tetragonal Co₄Hf₃V in P4/mmm, +2% biaxial (001) strain at constant perpendicular cell length; GGA-PBEsol; mean distance to the nearest neighbour: 2.666 Å; shortest distance from V to its first shell of neighbours: 2.583 Å; longest distance from V to its first shell of neighbours: 2.583 Å
ScCo2Ga4 in R-3m; GGA-PBEsol; lowest optical phonon at the zone centre (negative if imaginary): 111.6 cm⁻¹
tetragonal CoCu₄PdZn₆ in I4/mmm; r²SCAN+rVV10; volume: 12.4 Å³/atom
monoclinic CdPb₆SnTe₈ in P2/m; r2SCAN meta-GGA; mean distance from the Te site to its 6 nearest neighbours: 3.231 Å
tetragonal GaMn₂Ta in P4/mmm; PET-OMat-S (machine-learned potential); shear modulus (Hill average): 91.34 GPa; Young's modulus (Hill average): 234.2 GPa; elastic constant C11: 303.3 GPa; elastic constant C12: 109.9 GPa; elastic constant C13: 136.3 GPa; elastic constant C33: 244.1 GPa
monoclinic Ag₃W₅ in C2/m; r2SCAN meta-GGA; density of states within about 0.2 eV of the Fermi level: 0.678 states/eV per atom
trigonal Cd₅Se₃Te₃Zn in P3m1; PET-MAD-S 1.6 (machine-learned potential); energy of formation: -0.66 eV/atom
TlRbLi2TeSe in Pm, +3% biaxial strain in the (001) plane; HSE06 hybrid DFT; computed band gap: 1.98 eV
WAl3 in I4/mmm; HSE06 hybrid DFT; volume: 14.9 Å³/atom
ferrocene (C₁₀H₁₀Fe) in P2₁/c, pressure: 3 GPa; rVV10; computed smallest direct gap: 2.557 eV
Au2InSeS2 in Cc; PET-OMAD-S (machine-learned potential); volume: 22.4 Å³/atom
rhombohedral Al₂W₃ in R3̄m; HSE06 hybrid DFT; computed band gap: 0.00 eV
rhombohedral S₃Se₃Sn₂Ti in R3; rev-vdW-DF2; energy of formation: -0.65 eV/atom
orthorhombic Au₄Li₃ in Immm; r2SCAN meta-GGA; volume: 15.5 Å³/atom
tetragonal AsHfMn₂P in P4/nmm; r2SCAN meta-GGA; net moment: 0.60 μB/atom
LiHfRhGe in F-43m; GGA-PBEsol; computed smallest direct gap: 2.040 eV
COTe in R3m; AFQMC; cohesive energy: 4.335 eV/atom
monoclinic BrFO₂ in Cc, pressure: 3 GPa; vdW-DF-cx; computed smallest direct gap: 1.611 eV
monoclinic O₉Pb₃SnTi₂ in Cm, uniaxial strain ε = -4.5% along [001]; revTPSS; mean electron mass: 1.38 m_e
monoclinic AgCuGa₂W₄ in Pm; PET-OMat-S (machine-learned potential); bulk modulus: 157 GPa
rhombohedral Mg₂O₈Sb₂Sr in R3̄, biaxially strained by +1.5% in the (0001) plane; PET-MAD-S 1.6 (machine-learned potential); energy relative to the unstrained cell: 3.691 meV/atom; mean in-plane stress, positive in tension: 2.892 GPa
orthorhombic Al₄CO₄ in Cmc2₁; HSE06 hybrid DFT; lattice constant a: 5.734 Å; lattice constant b: 8.552 Å; lattice constant c: 9.095 Å; density: 2.740 g/cm³; mean distance to the nearest neighbour: 1.799 Å; shortest distance from C to its first shell of neighbours: 1.898 Å; vs measured: a = 5.76, b = 8.537, c = 9.121 Å (diffraction, on the paper's own axes)
CaWO4 in I41/a; AM05; computed band gap: 4.04 eV
cubic CdHg₂La in Fm3̄m, lattice parameters set to LaHg₂Tl values; GGA-PBEsol; longitudinal speed of sound in a polycrystal: 2.598 km/s; transverse speed of sound in a polycrystal: 1.204 km/s; elastic Debye temperature: 136.9 K
tetragonal W₂Zr₃ in I4/mmm; r2SCAN meta-GGA; elastic constant C33: 150.3 GPa; elastic constant C44: 28.30 GPa; Poisson's ratio (Hill average): 0.369; longitudinal speed of sound in a polycrystal: 3.987 km/s; transverse speed of sound in a polycrystal: 1.818 km/s; elastic Debye temperature: 225.4 K
orthorhombic NiPd₂ in Pnma, non-spin-polarized; r2SCAN meta-GGA; volume: 13.6 Å³/atom
monoclinic AgCu₂Pt in P2/m; EAM (force field); shear modulus (Hill average): 42.49 GPa; Young's modulus (Hill average): 114.7 GPa; Poisson's ratio (Hill average): 0.350; longitudinal speed of sound in a polycrystal: 3.750 km/s; transverse speed of sound in a polycrystal: 1.802 km/s; elastic Debye temperature: 252.4 K
gamma-O₂Te, +6.75% shear deformation between [010] and [100]; DFT-LDA; mean electron mass: 0.70 m_e
Sn7S2Se2Te3 in R-3m; MACE-MPA-0 (machine-learned potential); shear modulus (Hill average): 20.13 GPa; Young's modulus (Hill average): 52.46 GPa; elastic constant C11: 70.57 GPa; elastic constant C12: 29.09 GPa; elastic constant C13: 36.13 GPa; elastic constant C33: 56.51 GPa
tetragonal NpPSe in P4/nmm; DFT-LDA; energy of formation: -0.80 eV/atom
tetragonal CoLaSn₆ in P4/mmm; GGA-PBEsol (remark: doubtful: the cell is unstable against strain in DFT); elastic constant C11: 47.17 GPa; elastic constant C12: 89.55 GPa; elastic constant C13: 53.45 GPa; elastic constant C33: 79.87 GPa; elastic constant C44: -9.91 GPa
Cu2ZnGeSTe3 in Cm, +2.4% biaxial strain in the (001) plane, other dimensions held; GGA-PBEsol; density of states within about 0.2 eV of the Fermi level: 0.095 states/eV per atom; energy relative to the unstrained cell: 10.59 meV/atom; mean in-plane stress, positive in tension: 2.843 GPa